Computed values

crystal & space group & system & theory & remark & result & lab value \\
\hline
Fe₃CoPt₄Ag₄ & Pmm2 & cell parameters taken from Fe₃CoPt₄Ni₄ & DFT-PBE & - & net magnetic moment μ 1.0 μ_B/atom & - \\
Pb₂AuTaO₆ & Fm3̄m & - & DFT-PBE & - & ρ_calc 10.33 g/cc; nearest-neighbor distance averaged over all atoms 2.192 Å; lattice parameter a 8.297 Å; ⟨d⟩ from the Au site to its 6 NNs 2.165 Å & - \\
thortveitite-type In2Ge2O7 & C2/m & - & DFT-PBE & - & computed direct band gap 1.759 eV & band gap 4.43 eV \\
Ga3AlN4 & Pm & -0.75% biaxial strain in the (001) plane & PBE+D3(BJ) & - & average electron effective mass 0.21 m_0 & - \\
super-Cmcm InSb & - & - & DFT-PBEsol & - & bulk modulus 47 GPa & InSb (zincblende, F-43m): bulk modulus 47 GPa \\
Ba₂TiRuO₆ & P4/mmm & - & DFT-PBE & doubtful & net magnetic moment μ 0.1 μ_B/atom & - \\
PtAu & R3̄m & - & PET-OMAD-S (machine-learned potential) & - & bulk modulus 218 GPa & - \\
InAl & Cmmm & - & DFT-r2SCAN & - & electronic DOS in a window of about ±0.2 eV centered on the Fermi energy 0.439 states/eV per atom; average v_F 15.37 10⁵ m/s & - \\
Pt2NiAg2Cu7 & Pmmm & at 4 GPa & MACE-MPA-0 (machine-learned potential) & - & atomic volume 13 Å³/atom & - \\
CsRbTiBr₃I₃ & C2 & - & PET-OMAD-S (machine-learned potential) & - & atomic volume 36 Å³/atom & - \\
Cu₂InGaTe₄ & I4̄ & - & DFT (LDA) & - & computed direct band gap 0.210 eV & Cu2InGaTe4 (alloy, I-42d): band gap 1.27 eV (film, optical absorption) \\
Ga2O3 & P-3m1 & - & DFT-PBEsol & - & average electron effective mass 0.26 m_0 & Ga2O3 (β, C2/m): electron mass 0.28 m_e \\
B20 CoSi & P213 & - & LAK & - & computed energy band gap 0.0 eV & - \\
KSbN₂O₈ & R3̄ & - & HSE06@PBE & - & computed energy band gap 3.9 eV & - \\
AlOCl & - & ultrathin sheet & PW91 & - & ionization potential (IP) 7.9 eV & - \\
Zr₄Al₂CN & P3̄1m & - & PET-OMat-S (machine-learned potential) & - & G_Hill 84.56 GPa; isotropic Young's modulus in the Voigt–Reuss–Hill (VRH) scheme 206.7 GPa; maximum zone-centre vibrational frequency of the computational cell 581.5 1/cm; energy relative to the ordered P3̄m1 structure -17.37 meV per atom & - \\